First-principles data

Compound; Space group; System; Theory; Remark; Result; experiment
Ni₃Fe₂Mn; #47; -0.75% equibiaxial strain in (100); MEAM (force field); -; mean atomic volume 11 Å^3/atom; -
normal spinel magnesium gallate; -; -; GFN1-xTB (tight binding); -; mean atomic volume 11 Å^3/atom; -
Nb₃CN₂; #164; -; MACE-MPA-0 (machine-learned potential); -; formation enthalpy -0.8 eV atom⁻¹; -
Sc₂O₃ (scandia); #167; -; hybrid DFT (HSE06); -; calculated energy band gap 6.1 eV; Sc2O3 (bixbyite, Ia-3): band gap = 6.3 eV
Ga8Se7S; P3m1; -0.5% biaxial strain in the (0001) plane; PBE+D3(BJ); -; "strain energy 0.513 meV/atom; half-trace of the in-plane stress tensor (compression negative) -0.578 GPa"; -
Mo₃Co; #71; -; EAM (force field); "not the ground state; without LO-TO splitting"; ω_max(Γ) 269 cm-1; -
Ta₂LiNaO₆; #146; -; DFT-PBEsol; -; mean atomic volume 11 Å^3/atom; -
rock salt barium selenide; #225; -; rev-vdW-DF2; without LO-TO splitting; ω_max(Γ) 109 cm-1; highest zone-centre phonon = 100 cm⁻¹ (infrared reflection TO mode)
Ni₃CoFe₂B₆; #38; -; revTPSS; -; net magnetic moment μ 0.2 μB/atom; -
ordered Ga₀.₅Al₀.₅P; #115; +1.6% [100] uniaxial strain; DFT-PBE; -; "strain energy 2.043 meV/atom; tension-positive uniaxial stress 1.991 GPa"; -
CuNiIrRu; #25; -0.5% [100] uniaxial strain; DFT-PBE; -; "unit cell dimension a 2.673 Å; lattice constant b 3.725 Å; length of lattice vector c 5.184 Å; density ρ 13.37 g/cm^3; mean nearest-neighbour (NN) spacing 2.570 Å; smallest first-neighbour distance of nickel 2.574 Å"; -
ZrVN2; P4/mmm; at 2.5 GPa; DFT (LDA); -; net magnetic moment μ 0.1 μB/atom; -
ordered Mg₀.₆Zn₀.₄O; #12; +1.6% equibiaxial strain in (001); PBE+D4; -; mean atomic volume 10 Å^3/atom; -
α-GaPO4; P3121; -1% biaxial strain in the (0001) plane; HSE06@PBE; -; calculated energy band gap 6.3 eV; unstrained GaPO4 (P3121): band gap = 7.1 eV
CuCo; #194; -; PET-OMat-S (machine-learned potential); without LO-TO splitting; ω_max(Γ) 267 cm-1; -
Co3Pt2Cu3Al8; Pmm2; +1.2% biaxial strain in the (001) plane; DFT (r2SCAN); -; net magnetic moment μ 0.1 μB/atom; -
ZrTi2MoN4; P4/mmm; -; DFT-PBEsol; -; formation enthalpy -1.5 eV atom⁻¹; -
wurtzite SiGe; P63mc; -; HSE06@PBE; -; calculated minimum vertical band gap 0.967 eV; -
CrLu₂CaO₆; #148; keeping the CaLa₂CrO₆ lattice; revPBE; -; "D(E) averaged from about 0.2 eV below to about 0.2 eV above E_F 0.545 states/eV per atom; spin polarisation near the Fermi level 100 %; highest spin moment of any atom 1.985 μ_B"; -
Li2SbNbO6; R-3; -; DFT-PBE; -; calculated energy band gap 2.8 eV; -
Ni₆FeMn; #123; -3.6% equibiaxial strain in (001); DFT (LDA); -; "D(E) averaged from about 0.2 eV below to about 0.2 eV above E_F 0.923 states/eV per atom; spin polarisation near the Fermi level -13.43 %; highest spin moment of any atom 2.820 μ_B"; -
ordered Hf₀.₅Ti₀.₅O₂; #7; -; LDA+U; -; effective mass of electrons 1.72 m₀; -
B2 RuSc; Pm-3m; -; DFT-PBEsol; -; "density ρ 7.625 g/cm^3; mean nearest-neighbour (NN) spacing 2.744 Å; unit cell dimension a 3.168 Å; average of the 8 shortest interatomic distances from the Sc site 2.744 Å"; density = 7.4 g/cm³ (B2), a = 3.203 Å (experimental lattice constant quoted from earlier work)
SnGa₄O₈; #12; +3% equibiaxial strain in (100); GFN1-xTB (tight binding); -; mean atomic volume 12 Å^3/atom; -
Mo₂W₂Se₇Te; #6; -; r²SCAN+D3(BJ); -; mean atomic volume 21 Å^3/atom; -
In₄PAs₂Sb; #8; (001) biaxial strain, ε_∥ = -2.25%, ε_⊥ = 0; GFN1-xTB (tight binding); -; "strain energy 0.590 meV/atom; half-trace of the in-plane stress tensor (compression negative) 0.241 GPa"; -
HfN; F-43m; -; LAK; -; mean atomic volume 15 Å^3/atom; HfN (Fm-3m): volume = 11.53 Å³/atom (diffraction)
Ge₂Sc₂Se₂Te₃; #8; -; MACE-MPA-0 (machine-learned potential); -; lowest zone-centre optic mode frequency (negative when imaginary) -52.06 cm-1; -
NiAl₃ (nickel trialuminide); #166; (0001) biaxial strain, ε_∥ = +1.5%, ε_⊥ = 0; CHGNet 0.3.0 (machine-learned potential); -; "strain energy 4.787 meV/atom; half-trace of the in-plane stress tensor (compression negative) 3.379 GPa"; -
rock-salt SnTe; Fm-3m; -; CHGNet 0.3.0 (machine-learned potential); -; mean atomic volume 33 Å^3/atom; volume = 31.11 Å³/atom (diffraction)
SnGe₂C; #160; -; DFT (r2SCAN); -; calculated energy band gap 0.0 eV; -
PbGe₃; #115; -; DFT-PBEsol; -; calculated energy band gap 0.0 eV; -